Simulation summary

Measurements on ZnS0.2Se0.8 (P63mc) find a band gap of 2.84 eV (nanostructure, UV-vis absorption edge).
Task: estimate the PBE+D3(BJ) result for Zn5SSe4 [R3m, no. 160] (+0.5% biaxial strain in the (0001) plane).
Answer: calculated smallest direct gap 1.397 eV

Measurements on SnS (orthorhombic, Pnma) find a Debye temperature of 270 K (80 K).
Q: What does r²SCAN give for rock-salt SnS [Fm-3m]?
A: The elastic Debye temperature is 292.3 K.

Task: estimate the GFN1-xTB (tight binding) result for SnSi2 [Fm-3m].
Answer: volume 21.8 Å³ per atom

Task: estimate the MACE-MPA-0+D3(BJ) (machine-learned potential) result for the sodium lithium niobium selenide NaLiNb2Se6 [R3, no. 146] (remark: doubtful: the cell is unstable against strain in DFT).
Answer: bulk modulus 43 GPa

Task: estimate the HSE result for Sr3SeTe2 [P-6m2, no. 187] (on the lattice of Ca3SeTe2).
Answer: calculated band gap 2.40 eV

Q: What does MACE-MPA-0 (machine-learned potential) give for intermetallic Fe3Co2Ni7 [Pmm2, no. 25]?
A: The shear modulus (Hill average) is 96.82 GPa, the Young's modulus (Hill average) is 250.1 GPa, the Poisson's ratio (Hill average) is 0.291, the longitudinal speed of sound in a polycrystal is 6.182 km/s, the transverse speed of sound in a polycrystal is 3.354 km/s and the elastic Debye temperature is 498.0 K.

Task: estimate the GGA-PBEsol result for intermetallic Na3In [Fm-3m, no. 225].
Answer: lowest optical phonon at the zone centre (negative if imaginary) 85.88 cm⁻¹

Task: estimate the PET-OMat-S (machine-learned potential) result for the zirconium tin platinum sulfide Zr2SnPtS8 [C2/m, no. 12].
Answer: volume 23.2 Å³ per atom

Task: estimate the GGA-PBE result for the hafnium vanadium silicide HfV3Si4 [Pmm2, no. 25] (+2% biaxial strain in the (100) plane, other dimensions held).
Answer: density of states within about 0.2 eV of the Fermi level 0.675 states/eV per atom, energy relative to the unstrained cell 11.02 meV/atom and mean in-plane stress, positive in tension 5.661 GPa

As measured, AlSb (F-43m) has a shear modulus of 33 GPa (polycrystal, 298 K), a Young's modulus of 83 GPa (polycrystal, 298 K), a C11 of 87.69 GPa (single crystal, 298 K), a C12 of 44.27 GPa (single crystal, 300 K) and a C44 of 41.6 GPa (cubic ZnS structure).
Q: What does GGA-PBEsol give for AlSb (aluminum antimonide)?
A: The shear modulus (Hill average) is 29.18 GPa, the Young's modulus (Hill average) is 74.19 GPa, the elastic constant C11 is 80.95 GPa, the elastic constant C12 is 40.57 GPa and the elastic constant C44 is 37.35 GPa.

Task: estimate the GGA-PBE result for Hg2STe [R-3m, no. 166] (on the lattice of Pb2STe).
Answer: calculated band gap 0.00 eV

In experiments on TiO2 (anatase, I41/amd), the smallest direct gap is 3.98 eV (experiment quoted from earlier work).
Q: What does PBEsol0 give for alpha-PbO2-type titanium dioxide?
A: The calculated smallest direct gap is 4.905 eV.